Calculated properties

compound & space group & case & theory & mean atomic volume [Å3/atom] & experiment \\
\hline
CrB-type CaSi & Cmcm & - & RPBE & 24.4 & volume 24.22 Å³/atom (diffraction) \\
trigonal ScInN$_{2}$ & P3m1, No. 156 & under biaxial strain of +1.2% in the (0001) plane & PBEsol & 14.8 & - \\